Computed values

1. ZnMnAsO6 (P-31c): HSE06 calculated VBM–CBM gap 0.2 eV
2. Sc4IrAu2Zn (R-3m): r2SCAN EFG tensor eigenvalue Vzz for Ir 5.26 ×10²¹ V/m², Ir quadrupolar asymmetry parameter ηQ 0.00, Ir quadrupolar coupling constant CQ (absolute value) 104 MHz, highest ν_NQR(Ir) 51.9 MHz, EFG tensor eigenvalue Vzz for Au 1.78 ×10²¹ V/m², Au quadrupolar asymmetry parameter ηQ 0.00
3. CuAlS2 (P-4m2), Gd on Cu's site: r2SCAN with HSE06 band edges (remark: 4f levels left out) charge-state transition level (0/−1) referenced to the VBM 2.59 eV, charge-state transition level (0/−1) under the CBM 0.17 eV, charge-state transition level (−1/−2) referenced to the VBM 2.64 eV, charge-state transition level (−1/−2) under the CBM 0.11 eV
4. IrO2 (Pa-3): r2SCAN EFG tensor eigenvalue Vzz for Ir -5.28 ×10²¹ V/m², Ir quadrupolar asymmetry parameter ηQ 0.00, Ir quadrupolar coupling constant CQ (absolute value) 104 MHz, highest ν_NQR(Ir) 52.1 MHz
5. brookite (titanium dioxide), Ti_i: HSE06 charge-state transition level (+3/+2) referenced to the VBM 3.63 eV
6. monoclinic perovskite bismuth manganite (C2/c): PBE0 calculated VBM–CBM gap 2.9 eV; vs expt.: band gap = 0.9 eV (monoclinic distorted perovskite, powder, soft X-ray emission and absorption)
7. Sn(100) in contact with MgGa2O4(001): r2SCAN+rVV10 interlayer distance at the interface 3.25 Å
8. CaIrF5 (C2/c): r2SCAN Ir quadrupolar coupling constant CQ (absolute value) 447 MHz, highest ν_NQR(Ir) 244 MHz